Simulation summary

Formula; Space group; System; measured; Functional; Calculated Eg [eV]
LiNa3Nb2O12Sb2; R3; -; -; PBEsol; 2.26
MgO2Zn; P3m1; (11-20) surface plane, 8.2-Å-thick slab; MgO2Zn (alloy, P63mc): band gap 4.5 eV (film); LDA; 1.87
A-La2O3; -; (0001) surface plane, 6.0-Å-thick slab; bulk La2O3 (P-3m1): band gap 6.0 eV (approximate); HSE06@PBE; 5.43
GeSb2Se4; R3m; isolated sheet, 1 layer thick; -; HSE03; 0.22
GeSb2SeTe3; R3m; isolated sheet, 1 layer thick; -; HSE06; 0.45
S2Zr; P2_1/c; (001) surface plane, 15.6-Å-thick slab; bulk S2Zr (P-3m1): band gap 1.7 eV; r2SCAN; 1.23
Na2S; Fm-3m; -; -; HSE06@PBE; 3.70
AsCdClMg; P3m1; (11-20) surface plane, 6.6-Å-thick slab; -; HSE06; 1.45
Ge4S3Se; R3m; -; -; HSE06@PBE; 0.47
GaIn3P4; Cm; (010) surface plane, 4.1-Å-thick slab; In0.75Ga0.25P (P63mc): band gap 1.6 eV (nanostructure, 10 K, photoluminescence assigned to band-to-band emission); PBEsol; 1.74
C40 NbSi2; -; (0001) surface plane, 11.0-Å-thick slab; bulk NbSi2 (P6222): band gap 0 eV (a metal, no gap); vdW-DF-C09; 0.00
CdHgSSe; R3m; (11-20) surface, 4.3 Å film; -; HSE06; 2.38